Computed values

When Ba24Hf5VO36 (P-1) is calculated with r2SCAN, the heat of formation is -3.07 eV atom⁻¹.

When La3U2O10 (Cm) is calculated with r2SCAN+U (remark: the crystal is unstable), the ΔE for O2 release is 2.29 eV per molecule.

When the (010) surface of ruarsite (RuAsS) (P21/c) is calculated with r2SCAN+rVV10, the surface formation energy is 1.57 J m⁻².

We ran r2SCAN on the (110) surface plane of Ti (P4132) and found that its surface formation energy is 1.92 J m⁻². As measured, Ti (P63/mmc) has a mean surface energy of 1.7 J/m².

We ran r2SCAN+rVV10 on Tb3MgIn2 (P-3m1) and found that its shear modulus G is 30 GPa and its E-modulus is 78 GPa.

When Zn2FeAlTi2(PO4)6 (R3) is calculated with r2SCAN+U (remark: the magnetic order is undecided), the net spin moment is 0.14 Bohr magnetons per atom.

When ZnWO4 (P2/c) is calculated with r2SCAN+rVV10, the crystal density is 8.00 g/cm3, the energy relative to competing phases is -74 meV atom⁻¹ and the E_coh is 5.76 eV atom⁻¹. Experiment gives ZnWO4 (P2/c) a density of 7.87 g/cm³.

When the (112) surface plane of LaRhPdGe2 (P4/nmm) is calculated with the study of adsorption in HSE06+D4 (starting from r2SCAN's structures), the HSE06-D4 adsorption energy of CO is -1.90 eV.

When Rb2MgCl4 (I4/mmm) is calculated with EOM-CCSD, the mean F-center absorption energy (EOM-CCSD) is 2.84 eV, the EOM-CCSD energy of the lowest component of the F-centre absorption band is 2.57 eV and the EOM-CCSD splitting of the F-centre absorption band is 0.41 eV.

We ran the study of doping limits (r2SCAN, against HSE06's band edges) on orthorhombic perovskite LaGaO3 and found that its n-type doping limit below the CBM is 1.11 eV and its p-type pinning level E_pin − E_VBM is 1.17 eV.

When CaHfAs2 (R-3m) is calculated with r2SCAN, the atomic volume is 22.8 Å³ per atom.

When interstitial S in NbS3-I is calculated with the study of a defect in HSE06 (with r2SCAN+rVV10's lattice and size correction), the acceptor transition level of the defect above the valence band maximum (HSE06) is 0.74 eV and the HSE06 ionization energy of the deepest defect level, measured from the nearer band edge is 0.39 eV.

We ran r2SCAN on BaYCuFeO5 (P4mm) and found that its crystal density is 6.14 g/cm3, its energy relative to competing phases is -7 meV atom⁻¹ and its E_coh is 5.65 eV atom⁻¹.

We ran r2SCAN on Y4SiSe3 (I4/mmm) and found that its calculated band gap is 0.00 eV.

When 6H-perovskite Ba3ScIr2O9 is calculated with r2SCAN, the atomic volume is 13.8 Å³ per atom.

We ran HSE06 on Nowotny–Juza LiZnN and found that its atomic volume is 9.6 Å³ per atom. Experiment gives it a volume of 9.67 Å³/atom (diffraction).

When HfSb (P213) is calculated with r2SCAN+rVV10, the heat of formation is -0.65 eV atom⁻¹.

We ran RPBE on the (001) surface of La3Mg2 (I4/mmm) (remark: relaxed again to a volume 8% larger than its try's) and found that its RPBE adsorption energy of H is -0.53 eV.

When Cs2AuZn (R3m) is calculated with rev-vdW-DF2, the crystal density is 4.76 g/cm3, the energy relative to competing phases is 23 meV atom⁻¹ and the DOS at EF is 0.61 per eV per atom.

We ran HSE06 with spin-orbit coupling on BiGaO4 (Cmmm) and found that its offset of the lowest direct bandgap above the fundamental bandgap (HSE06 hybrid functional with spin–orbit interaction) is 0.00 eV and its SOC-induced band gap narrowing (HSE06) is -0.05 eV.

When mullite-type BiMn2O5 is calculated with r2SCAN, the heat of formation is -1.87 eV atom⁻¹.

We ran r2SCAN on the (021) surface plane of Cs2Te2 (Pbam) and found that its surface formation energy is 0.19 J m⁻².

When the (100) surface of Pb2Ti3O8 (C2/m) is calculated with r2SCAN+rVV10, the surface formation energy is 0.29 J m⁻².

We ran r2SCAN+rVV10 on Mg2Hg3Se5 (I-4m2) and found that its atomic volume is 27.7 Å³ per atom.